Computed values

r2SCAN gives ordered In₀.₇₅Ga₀.₂₅P₀.₅Sb₀.₅ in Cm a volume of 28.7 Å3/atom.
LDA predicts that rhombohedral Bi₂Te₃ in R3̄m (under uniaxial strain of +3% in the [112̄0] direction) has a volume of 33.2 Å3/atom. In the lab, unstrained Bi2Te3 (R-3m) shows a volume of 33.95 Å³/atom (diffraction).
r2SCAN predicts that HfZrGe in P4/nmm has a ρab (phonon-limited, 300 K) of 32.66 μΩ·cm, a c-axis resistivity due to electron-phonon scattering at 300 K of 54.92 μΩ·cm, an e-ph coupling constant of 0.505 and an electronic mean free path ℓ at 300 K of 4.449 nm.
PBEsol predicts that ordered Mg₀.₂Zn₀.₈S₀.₆Te₀.₄ in I4̄m2 has a bulk modulus B of 61 GPa.
r2SCAN gives BaCdW₂O₈ in I4̄m2 a lowest optical phonon frequency at Γ (imaginary shown as negative) of -115.7 cm^-1.
PBEsol predicts that Ca₂SF₂ in P3̄m1 has a lowest optical phonon frequency at Γ (imaginary shown as negative) of 155.4 cm^-1, an ε∞ (isotropic average) of 3.450, a long-wavelength index of refraction (isotropic average) of 1.857 and a linear birefringence (e-ray index minus o-ray index) of -0.100.
PET-OMat-S (machine-learned potential) predicts that CuAgGeSeTe₂ in P2₁ has a volume of 27.9 Å3/atom.
r2SCAN gives In₃AlN₃Sb in R3m (remark: without LO-TO splitting) a highest-frequency Γ mode without LO–TO splitting of 614 cm^-1.
AM05 predicts that Be₂PN₃ in Cmc2₁ has a volume of 7.8 Å3/atom.
GW (G0W0 from HSE06) predicts that Sn3S4Se2 in P3m1 has a theoretical Eg (direct) of 2.344 eV.
HSE06 predicts that CoPd2In2 in P3m1 (remark: doubtful) has a volume of 18.5 Å3/atom.
PBEsol+D3(BJ) predicts that BSe in R3̄m has a volume of 15.5 Å3/atom.
PBEsol predicts that PdAgZn₂ in Fm3̄m (remark: without LO-TO splitting) has a highest-frequency Γ mode without LO–TO splitting of 180 cm^-1.
PET-OMat-S (machine-learned potential) gives SrSn2Sb2 in R-3m a lowest optical phonon frequency at Γ (imaginary shown as negative) of 34.82 cm^-1.
HSE06 predicts that KCaYF₆ in P6̄ has a theoretical band gap of 9.54 eV.
BEEF-vdW gives CaAg₂ in Imma ((010) biaxial strain, ε = -1.5%) a volume of 24.3 Å3/atom. In experiments on unstrained CaAg2 (Imma), the volume is 23.05 Å³/atom (diffraction).